First-principles data

According to r²SCAN, Hf4CuZnN2 in P-6m2 has a volume of 15.2 A^3/atom.
According to EDIP (force field), 2H-Si (ε$_{biax}$ = -0.75% in the (0001) plane) has a volume of 19.8 A^3/atom. When unstrained Si (Fd-3m) is measured, the volume is 20.02 Å³/atom (298 K, diffraction).
At the PET-MAD-S 1.6+D3(BJ) (machine-learned potential) level, Cs1 Ir3 Rb2 S6 in Cm (ε$_{biax}$ = -2% in the (001) plane) shows a volume of 20.8 A^3/atom.
At the MS1 level, Ba4SnP in P4/mmm shows a volume of 43.3 A^3/atom.
According to SCAN, Ca2 Cu1 Ga1 in Fm-3m has a volume of 23.0 A^3/atom.
At the TM level, Sc2TiB6 in P6/mmm shows a volume of 9.4 A^3/atom.
According to Stillinger-Weber (force field), ordered ZnS$_{0.25}$Te$_{0.75}$ in I-42m has a volume of 26.1 A^3/atom.
At the GAM level, MgZnHgO3 in P2/m shows a volume of 12.9 A^3/atom.
At the HSE06 level, Ge1 Ni1 Pd1 Si1 in Pmc2$_{1}$ shows a volume of 13.9 A^3/atom.
According to PET-OMAD-S (machine-learned potential), ordered Mg$_{0.75}$Hg$_{0.25}$Se in R-3m has a volume of 21.0 A^3/atom.
At the GGA-PBEsol level, NiAs-type MgSe shows a volume of 20.3 A^3/atom.
At the SOGGA11 level, Ga2 In2 N3 Sb1 in Pm shows a volume of 17.1 A^3/atom.
According to GGA-PBEsol, B1 Ga3 In1 P5 in R3m has a volume of 19.4 A^3/atom.
At the GFN1-xTB (tight binding) level, Ge7 Si3 Sn2 in P3m1 shows a volume of 24.8 A^3/atom.
According to MACE-MPA-0 (machine-learned potential), Ga2 In1 Zr1 in I-4m2 has a volume of 19.2 A^3/atom.
At the GGA-PBEsol level, In2 La1 O6 Sc1 in R-3 shows a volume of 15.0 A^3/atom.
According to PET-OMAD-S (machine-learned potential), Ba2 Ga2 Nb1 O10 Ta1 in P-1 (ε$_{biax}$ = +1.2% in the (001) plane) has a volume of 14.5 A^3/atom.
According to GGA-PBEsol, Cd1 Mg1 Se1 Te1 in R3m (pressurized to 1 GPa) has a volume of 29.6 A^3/atom.
At the GGA-PBEsol level, ordered InP$_{0.4}$As$_{0.6}$ in I-4m2 shows a volume of 27.1 A^3/atom.
At the revTPSS level, W2GaC in P63/mmc (at 6 GPa) shows a volume of 12.6 A^3/atom.
At the r2SCAN+D3(BJ) level, K2 Li1 Na1 S1 Se1 in Pmm2 (ε$_{biax}$ = -1% in the (100) plane) shows a volume of 24.3 A^3/atom.
At the HSE06+D3 level, P1 S1 in C2/c (pressurized to 1 GPa) shows a volume of 22.4 A^3/atom. Experimentally, P1 S1 (C2/c) at ambient pressure has a volume of 23.57 Å³/atom (diffraction).
At the PET-MAD-S 1.6 (machine-learned potential) level, Cd1 Pb1 Se2 in R-3m shows a volume of 26.1 A^3/atom.
At the HSE06 level, Co4 Ni5 in I4/mmm shows a volume of 11.5 A^3/atom.
At the SG4 level, Ca1 La2 Rh1 Sr1 in P4/mmm shows a volume of 36.4 A^3/atom.
At the r2SCAN+rVV10 level, Au3 Ni1 in P4/mmm (ε$_{biax}$ = -4.5% in the (001) plane) shows a volume of 15.3 A^3/atom.
According to r2SCAN+rVV10, Lu1 Nb1 O8 Si2 in I-4 has a volume of 9.7 A^3/atom.
According to r²SCAN, Be3 Se4 Zn1 in P-43m (pressurized to 2.5 GPa) has a volume of 18.0 A^3/atom.
According to r2SCAN+SOC, Cu2GeTe3 in Imm2 (-1% biaxial strain in the (010) plane) has a volume of 26.5 A^3/atom.
According to MACE-MPA-0+D3(BJ) (machine-learned potential), SnO2 in I-4 has a volume of 23.5 A^3/atom. Experimentally, SnO2 (P42/mnm) has a volume of 11.97 Å³/atom (diffraction).
At the PET-MAD-S 1.6 (machine-learned potential) level, Ir2 Ru1 W1 in Cmcm shows a volume of 14.3 A^3/atom.
According to GGA-PBEsol, Ag2 Cs1 K1 O4 in C2 has a volume of 22.4 A^3/atom.